{"compound": "TaScGe", "space_group": "No. 129", "method": "DFT (r2SCAN)", "atomic volume [Å³ per atom]": 18.9}
{"compound": "tricalcium uranate", "space_group": "No. 14", "method": "DFT (r2SCAN)", "atomic volume [Å³ per atom]": 14.1, "lab value": "Ca3UO6 (P21): volume 14.16 Å³/atom (diffraction)"}
{"compound": "Co2Ni", "space_group": "Pnma", "method": "DFT (r2SCAN)", "atomic volume [Å³ per atom]": 10.7}
{"compound": "Pb3Bi2Po2S4", "space_group": "R-3m", "method": "r²SCAN+rVV10", "atomic volume [Å³ per atom]": 29.2}
{"compound": "octalithium silicate", "space_group": "No. 185", "method": "DFT (r2SCAN)", "atomic volume [Å³ per atom]": 8.9, "lab value": "volume 9.03 Å³/atom (diffraction)"}
{"compound": "BiLaCa₂O₆", "space_group": "No. 7", "system": "no spin", "method": "r²SCAN+rVV10", "atomic volume [Å³ per atom]": 14.6}
{"compound": "Al₂BaSb₂O₇", "space_group": "No. 155", "method": "hybrid DFT (HSE06)", "atomic volume [Å³ per atom]": 17.3}
{"compound": "Hf2Ti2C3", "space_group": "C2/m", "method": "r²SCAN+rVV10", "atomic volume [Å³ per atom]": 12.9}
{"compound": "Cd₂Mg₂Te₃Se", "space_group": "No. 5", "method": "r²SCAN+rVV10", "atomic volume [Å³ per atom]": 32.1}
{"compound": "EuB₂S₄", "space_group": "No. 14", "method": "DFT (r2SCAN)", "atomic volume [Å³ per atom]": 18.6, "lab value": "volume 18.42 Å³/atom (diffraction)"}
{"compound": "AlMoZr", "space_group": "No. 38", "method": "DFT (r2SCAN)", "atomic volume [Å³ per atom]": 17.9}
{"compound": "Ca4TiN4", "space_group": "P-1", "method": "r²SCAN+rVV10", "atomic volume [Å³ per atom]": 15.5, "lab value": "volume 15.77 Å³/atom (diffraction)"}
{"compound": "ilmenite-type magnesium metagermanate", "space_group": "No. 148", "method": "r²SCANh", "atomic volume [Å³ per atom]": 9.6, "lab value": "volume 9.67 Å³/atom (diffraction)"}
{"compound": "K3V5O14", "space_group": "P31m", "method": "r²SCANh", "atomic volume [Å³ per atom]": 14.8, "lab value": "volume 14.72 Å³/atom (100 K, diffraction)"}
{"compound": "Ru₃Si", "space_group": "No. 225", "method": "DFT (r2SCAN)", "atomic volume [Å³ per atom]": 13.5}
{"compound": "Cd₃RhLa", "space_group": "No. 62", "method": "DFT (r2SCAN)", "atomic volume [Å³ per atom]": 23.3}
{"compound": "VMg₆O₈", "space_group": "No. 139", "method": "r²SCAN+U", "atomic volume [Å³ per atom]": 9.9}
{"compound": "AcAsO", "space_group": "No. 63", "method": "DFT (r2SCAN)", "atomic volume [Å³ per atom]": 22.2}
{"compound": "Mn₃Tl₂F₈", "space_group": "No. 166", "method": "r²SCAN+U", "atomic volume [Å³ per atom]": 17.9}
{"compound": "AgCdGaTe3", "space_group": "Cm", "method": "DFT (r2SCAN)", "atomic volume [Å³ per atom]": 32.3}
{"compound": "SnPtSe", "space_group": "No. 198", "method": "vdW-DF3-opt2", "atomic volume [Å³ per atom]": 21.1}
{"compound": "Ruddlesden-Popper Ti₂Ca₃O₇", "method": "hybrid DFT (HSE06)", "atomic volume [Å³ per atom]": 11.8}
{"compound": "AlTi₄CO₂", "space_group": "No. 194", "method": "DFT (r2SCAN)", "atomic volume [Å³ per atom]": 11.5}
{"compound": "full-Heusler TiFe₂Si", "method": "DFT (r2SCAN)", "atomic volume [Å³ per atom]": 11.2}